{"formula": "orthorhombic OsB2", "sg": "Pmmn", "case": "+2% biaxial strain in the (001) plane", "measured": "unstrained OsB2 (Pmmn): band gap = 0 eV (a metal, no gap)", "xc": "HSEsol", "calculated electronic band gap [eV]": 0.0}
{"formula": "InSr3", "sg": "P4/mmm, no. 123", "xc": "N12-SX", "calculated electronic band gap [eV]": 0.0}
{"formula": "rhombohedral indium monoselenide", "xc": "PET-OMAD-S+D3(BJ) (machine-learned potential)", "volume per atom [Å³ per atom]": 27}
{"formula": "PbBaBO3Br", "sg": "P3, no. 143", "case": "-1.2% biaxial strain parallel to (0001)", "xc": "MACE-MPA-0 (machine-learned potential)", "strain-induced change in total energy [meV atom⁻¹]": 1.768, "direction-averaged in-plane stress σip (positive for tension) [GPa]": -0.958}
{"formula": "Al2AuZr", "sg": "P4/mmm, no. 123", "xc": "r²SCAN", "density of electronic states g(E) within roughly 0.2 eV on either side of the Fermi level [states/eV per atom]": 0.376, "Fermi-surface average of vF [10⁵ m/s]": 6.481}
{"formula": "Bi3SbSe6", "sg": "R3m, no. 160", "xc": "rVV10", "volume per atom [Å³ per atom]": 29}
{"formula": "Ti2CuAl8", "sg": "P4/mmm", "xc": "SevenNet-0 (machine-learned potential)", "ΔEf [eV per atom]": -0.4}
{"formula": "BaSb2Al2O7", "sg": "R32, no. 155", "xc": "GGA-PBEsol", "volume per atom [Å³ per atom]": 17}
{"formula": "BiPO4 (bismuth phosphate)", "sg": "Cmcm, no. 63", "case": "8 GPa", "measured": "BiPO4 (P21/m) at ambient pressure: volume = 13.44 Å³/atom (diffraction)", "xc": "PET-OMAD-S (machine-learned potential)", "volume per atom [Å³ per atom]": 12}
{"formula": "ZrSc4Zn", "sg": "P4/mmm, no. 123", "xc": "PBEsol+SOC", "density of electronic states g(E) within roughly 0.2 eV on either side of the Fermi level [states/eV per atom]": 1.312}
{"formula": "MnSeF", "sg": "P3m1, no. 156", "case": "+0.75% shear deformation between [11-20] and [1-100]", "xc": "LDA", "net spin moment [μB per atom]": 1.3}
{"formula": "BiLiCs2Cl6", "sg": "Fm-3m, no. 225", "xc": "WC", "volume per atom [Å³ per atom]": 29}
{"formula": "AlIn2BN4", "sg": "I-4, no. 82", "xc": "DD-RSH-CAM", "calculated direct band gap [eV]": 2.812}
{"formula": "TaS2 (tantalum disulfide)", "sg": "R-3m, no. 166", "case": "under uniaxial strain of -1.6% in the [1-100] direction", "xc": "HSE06+D3(BJ)", "frequency of the lowest Γ-point optical mode (negative values denote imaginary frequencies) [cm⁻¹]": 239.8}
{"formula": "LuLiSi2O6", "sg": "R-3, no. 148", "xc": "LDA", "volume per atom [Å³ per atom]": 10}
{"formula": "Zn2HgAsI3", "sg": "Pm", "xc": "r²SCAN", "frequency of the lowest Γ-point optical mode (negative values denote imaginary frequencies) [cm⁻¹]": 23.05}